chalcopyrite AgGaSe2, P = 3 GPa by PBEsol → volume 23.2 Å³ per atom; vs experimental value: AgGaSe2 (I-42d) at ambient pressure: volume 24.26 Å³/atom (diffraction)
SrCaZnTeO6 (Cm) by HSEsol+SOC → volume 11.9 Å³ per atom
K4PdPtH4 (Cmmm, orthorhombic) by optB88-vdW → volume 20.2 Å³ per atom
InSn (Pm-3m, cubic) by PBEsol → volume 26.1 Å³ per atom
K2TlVSe4 (I-42m, tetragonal), -1% [001] uniaxial strain by r2SCAN → volume 30.4 Å³ per atom
ordered Zn0.5Cd0.5Se (Pmc21, orthorhombic) by OFR2 → volume 25.2 Å³ per atom
B3 BeSe, (001)-plane biaxial strain: +3% by PET-OMat-S (machine-learned potential) → volume 18.0 Å³ per atom
In2B2As3Sb (Cm, monoclinic) by PBEsol → volume 20.9 Å³ per atom